Simulation summary

Task: estimate the PET-OMat-S (machine-learned potential) result for AgCd (space group #227).
Answer: formation energy -0.04 eV/atom
As measured, AgCd (Pm-3m) has a formation enthalpy of -10.9 kJ/mol (298 K).

Task: estimate the PBE+U result for Cs2LiNi3F12 (space group C2/m).
Answer: largest spin moment on one atom 1.080 μB

Q: What does PBEsol give for CoNi3Si8 (space group #221) ((001) in-plane biaxial strain of -1.5%)?
A: The volume is 12.6 Å³/atom.

Task: estimate the PBEsol result for Pb2SbF (space group #123).
Answer: density 8.582 g/cm³, mean distance to the nearest neighbour 2.713 Å, lattice constant a 5.042 Å, lattice constant c 4.225 Å and mean distance from the Pb site to its 2 nearest neighbours 2.521 Å

Task: estimate the LDA result for WMoO6 (space group Imma) (+3.6% uniaxial strain along [001]).
Answer: energy relative to the unstrained cell 7.522 meV/atom and uniaxial stress, positive in tension 4.743 GPa

Task: estimate the PBE result for a sheet of Sn2SiGeSe8 (+1.2% biaxial strain in its plane).
Answer: energy relative to the unstrained cell 2.958 meV/atom and mean in-plane stress, positive in tension 0.985 N/m

Q: What does PBE give for YScAlN3 (space group #156) (in the YScGaN3 lattice)?
A: The calculated band gap is 0.43 eV.

Q: What does vdW-DF2 give for NbPtSe2Te2 (space group P2/m) (remark: doubtful: it includes the strain energy of another functional's geometry)?
A: The formation energy is -0.18 eV/atom.

Q: What does PET-OMat-S+D3(BJ) (machine-learned potential) give for ScSbSe3 (space group Pnma)?
A: The lowest optical phonon at the zone centre (negative if imaginary) is 35.03 cm⁻¹.

Q: What does PBEsol give for LaFeO3 (space group R-3c) (remark: doubtful)?
A: The net magnetic moment is 0.59 μB/atom.
As measured, LaFeO3 (orthorhombic perovskite, Pnma) has a saturation moment per atom of 0.0088 μB (single crystal, in a saturating field, weak ferromagnetic moment of canted antiferromagnet).

Task: estimate the PBE result for ZrSiC2 (space group #186).
Answer: volume 13.5 Å³/atom

Task: estimate the PBE result for zinc blende AgI ((001) in-plane biaxial strain of -3%) (remark: without LO-TO splitting).
Answer: highest zone-center phonon frequency 99 cm-1
When AgI (P63mc) is measured, the highest zone-centre phonon is 112 cm⁻¹ (nanostructure, Raman scattering).

Task: estimate the PET-OMat-S (machine-learned potential) result for hexagonal diamond Si (space group #194) (remark: without LO-TO splitting).
Answer: highest zone-center phonon frequency 507 cm-1
Experimentally, Si (P63/mmc) has a highest zone-centre phonon of 516 cm⁻¹ (4-layer polytype, powder, Raman at room temperature).

Q: What does PBE give for TaCSi (space group #43) (under 1.5 GPa pressure) (remark: doubtful)?
A: The lattice constant b is 7.282 Å and the mean distance from the Ta site to its 3 nearest neighbours is 2.262 Å.

Q: What does r2SCAN give for B2 CoFe ([110] axis strained uniaxially by -3%)?
A: The lowest optical phonon at the zone centre (negative if imaginary) is 268.4 cm⁻¹.

Q: What does PBEsol give for PdSn4 (space group Ccce)?
A: The lattice constant a is 6.430 Å, the lattice constant b is 11.43 Å, the lattice constant c is 6.410 Å, the density is 8.193 g/cm³ and the mean distance to the nearest neighbour is 2.779 Å.
Experiment gives it a = 6.442, b = 11.445, c = 6.389 Å (diffraction, on the paper's own axes).

Q: What does PBE give for rhombohedral Al4C3 (space group #166) ((0001) in-plane biaxial strain of -0.8%)?
A: The hole mass (harmonic mean over directions) is 0.733 m_e, the energy relative to the unstrained cell is 2.013 meV/atom and the mean in-plane stress, positive in tension is -3.477 GPa.

Task: estimate the PBE+D3(BJ) result for MnBi2Se2Te2 (space group #160).
Answer: net magnetic moment 0.71 μB/atom

Q: What does PET-OMat-S (machine-learned potential) give for Ti3V2C2N3 (space group #160)?
A: The lowest optical phonon at the zone centre (negative if imaginary) is 106.8 cm⁻¹.

Q: What does PET-OMat-S (machine-learned potential) give for TiAl (space group P-6m2) (+0.8% biaxial strain in the (11-20) plane)?
A: The volume is 16.7 Å³/atom.

Q: What does PBEsol give for In2PAs (space group P-4m2) (+1.2% biaxial strain in the (001) plane)?
A: The volume is 27.1 Å³/atom.

Task: estimate the BLYP result for SrSnBi2 (space group #139) ([110] axis strained uniaxially by -1.6%) (remark: doubtful: it relaxed to a cell whose proportions differ from the given one's by over 8%).
Answer: volume 37.6 Å³/atom

Task: estimate the PBEsol result for GaBAsSb (space group #25).
Answer: volume 20.3 Å³/atom

Q: What does PBE give for Si3Sb4 (space group #176) (remark: doubtful)?
A: The density of states within about 0.4 eV of the Fermi level is 0.287 states/eV per atom.

Q: What does PBE0 give for TiSiC2 (space group #186) ([0001] axis strained uniaxially by +1.5%)?
A: The calculated smallest direct gap is 2.718 eV.

Task: estimate the WC result for B2 MnAu (space group Pm-3m) (-1.5% biaxial strain in the (111) plane).
Answer: net magnetic moment 0.00 μB/atom

Q: What does LDA give for KScZr2O6 (space group Amm2) (at 8 GPa)?
A: The calculated band gap is 3.41 eV.

Task: estimate the LDA result for SbAl5PAs5 (space group #8) (remark: doubtful: it includes the strain energy of another functional's geometry).
Answer: formation energy -0.29 eV/atom

Task: estimate the LDA result for cubic perovskite PbSnO3 (space group Pm-3m) (at 7.5 GPa).
Answer: volume 12.7 Å³/atom
In the lab, PbSnO3 (Fd-3m) at ambient pressure shows a volume of 15.39 Å³/atom (diffraction).

Task: estimate the TASK result for SnMgSTe (space group #160) ((0001) in-plane biaxial strain of -0.5%).
Answer: calculated smallest direct gap 1.964 eV

Q: What does PBE give for InGaZnO4 (space group #160) ([1-100] axis strained uniaxially by +1.5%)?
A: The lattice constant a is 3.394 Å, the lattice constant c is 26.04 Å, the density is 6.085 g/cm³, the mean distance to the nearest neighbour is 2.012 Å, the shortest distance from Zn to its first shell of neighbours is 2.002 Å and the longest distance from Zn to its first shell of neighbours is 2.030 Å.
As measured, InGaZnO4 (amorphous) has a density of 5.9 g/cm³ (film, X-ray reflectivity).

Q: What does WC give for Sn3GeO8 (space group #47) (remark: doubtful: it includes the strain energy of another functional's geometry)?
A: The energy relative to the Immm order is 20.02 meV/atom.